First-principles data

MoTi₄ (R-3m, #166)
functional: LAK
calculated electronic band gap: 0.00 eV

Pt3Ag2Cu (P-3m1), +1% uniaxial strain along [11-20]
functional: r²SCAN
calculated electronic band gap: 0.00 eV

CsSiO₆I (P312, #149)
functional: HSE
calculated electronic band gap: 4.93 eV

GaInMg₄Sb₂N₈ (Pm, #6)
functional: r²SCAN
calculated electronic band gap: 1.67 eV

AlCd₂AgTe₄ (I-42m, #121)
functional: HSE
calculated electronic band gap: 1.76 eV

Al₃InP₂As₂ (P3m1, #156)
functional: HSE
calculated electronic band gap: 2.26 eV

CaLiAs (P4/nmm, #129)
functional: GW (G₀W₀@PBEsol)
calculated electronic band gap: 1.76 eV

AlCuTi (P4/nmm, #129)
functional: HSE
calculated electronic band gap: 0.00 eV

TiZn₆O₈ (Fm-3m, #225), -0.75% uniaxial strain along [111]
functional: HSE
calculated electronic band gap: 3.31 eV

Sn₂GeSi (Pmm2, #25), at 2 GPa
functional: LDA
calculated electronic band gap: 0.00 eV

Cd₂NF (I4₁/amd, #141)
functional: HSE
calculated electronic band gap: 0.00 eV
experimental value: Cd2NF (alloy, Fm-3m): optical gap 2.48 eV (298 K, UV-vis diffuse reflectance)

Sc₂O₂IBr (C2/m, #12)
functional: r²SCAN+D3(BJ)
calculated electronic band gap: 2.35 eV

In₂FeMn (P4/mmm, #123)
functional: HSE
remark: doubtful: it relaxed to a cell whose proportions differ from the given one's by over 8%
calculated electronic band gap: 0.00 eV

Sc2AgP2O (C2/m), on the lattice of La2AgP2O
functional: HSE03
calculated electronic band gap: 0.85 eV

AgLaSi (I4₁md, #109), -1.2% biaxial strain in the (001) plane
functional: r²SCAN
calculated electronic band gap: 0.00 eV

ScGe2SbSeS4 (Cm)
functional: r²SCAN
calculated electronic band gap: 1.24 eV

Ru₃TaB (Pm-3m, #221)
functional: GGA-PBEsol
calculated electronic band gap: 0.00 eV

Ga₄AlP₄Sb (R3m, #160)
functional: r²SCAN0
calculated electronic band gap: 1.42 eV

wurtzite CdSe (P63mc), -0.5% biaxial strain in the (11-20) plane
functional: vdW-DF2
remark: doubtful: the gap is so narrow that the bands may be crossed or inverted
calculated electronic band gap: 0.08 eV
experimental value: unstrained CdSe (hexagonal, P63mc): band gap 1.74 eV

Pt₂HfS₆ (C2/m, #12)
functional: HSE
calculated electronic band gap: 1.92 eV

rock-salt YN (Fm-3m), -1.5% uniaxial strain along [001]
functional: GW (G₀W₀@HSE06)
calculated electronic band gap: 1.04 eV
experimental value: unstrained YN (Fm-3m): band gap 1.5 eV

10H-SiC (P3m1, #156)
functional: GGA-PBEsol
calculated electronic band gap: 1.90 eV
experimental value: SiC (phase not stated): band gap 2.9 eV

Ca2MgPAs (Cmc21), +2.4% biaxial strain in the (010) plane, other dimensions held
functional: HSE
calculated electronic band gap: 2.00 eV

AgLuFr₂I₂Br₄ (I4/mmm, #139)
functional: HSE
calculated electronic band gap: 3.73 eV